Simulation summary

Q: What does HSE give for gamma-TiCu (space group P4/nmm) (+1.2% biaxial strain in the (100) plane)?
A: The mean atomic volume is 14.4 Å3/atom.
In experiments on unstrained TiCu (P4/nmm), the volume is 14.22 Å³/atom (diffraction).

Q: What does PET-OMat-S (machine-learned potential) give for 8H-SiC (space group P63mc) (at 7.5 GPa)?
A: The mean atomic volume is 10.1 Å3/atom.
In the lab, SiC (8-layer polytype, P63mc) at ambient pressure shows a volume of 10.34 Å³/atom (diffraction).

Q: What does DFT-LDA give for zinc orthosilicate-II?
A: The mean atomic volume is 10.8 Å3/atom.
Experimentally, Zn2SiO4 (R-3) has a volume of 12.46 Å³/atom (diffraction).

Task: estimate the PET-OMAD-S (machine-learned potential) result for MgLaCu2 (space group Fm-3m) (+3.6% biaxial strain in the (111) plane).
Answer: mean atomic volume 20.6 Å3/atom

Q: What does rVV10 give for Nb4B2SnS (space group P-6m2)?
A: The mean atomic volume is 15.7 Å3/atom.

Task: estimate the rVV10 result for W2TiMoTe8 (space group P-6m2) (+0.75% uniaxial strain along [11-20]).
Answer: mean atomic volume 27.1 Å3/atom

Q: What does GGA-PBEsol give for LaAg2Al2 (space group I4/mmm) (-0.75% biaxial strain in the (110) plane)?
A: The mean atomic volume is 20.8 Å3/atom.

Q: What does WC give for MgGa2Se4 (space group I-42m)?
A: The mean atomic volume is 24.8 Å3/atom.